| compound | symmetry | theory | cell volume per atom [Å3/atom] | experiment |
|---|---|---|---|---|
| cubic mercury(II) telluride | F4̄3m | DFT (r2SCAN) | 36 | volume = 33.50 Å³/atom (diffraction) |
| intermetallic Ti₂NbAl₈ | Cm | PET-OMat-S (machine-learned potential) | 16 | - |
| intermetallic Ti₂FeCo | P4/mmm | PET-OMat-S (machine-learned potential) | 13 | - |
| ordered In₀.₅GaAl₀.₅O₃ | Cm | SevenNet-0 (machine-learned potential) | 11 | - |
| GeSb₂Se₂Te₂ | R3m | optB86b-vdW | 28 | - |
| hcp Al | P63/mmc | MEAM (force field) | 17 | Al (Fm-3m): volume = 16.60 Å³/atom (diffraction) |
| trigonal K₁.₅Na₀.₅SeO₄ | - | MACE-MPA-0 (machine-learned potential) | 17 | volume = 16.29 Å³/atom (diffraction) |
| MgHgSi₂S₅O | P1 | WC | 17 | - |
| ordered ZnSn₀.₂₅Ge₀.₂₅Si₀.₅N₂ | P1 | WC | 11 | - |
| intermetallic MnFeCo₂ | P4/mmm | DFT-PBEsol | 11 | - |
| ordered W₀.₇₅Mo₀.₂₅Se₁.₂₅S₀.₂₅Te₀.₅ | Pm | PBE+D3(BJ) | 21 | - |
| Hf₃S₂Se₂Te₂ | C2/m | r2SCAN+D3(BJ) | 26 | - |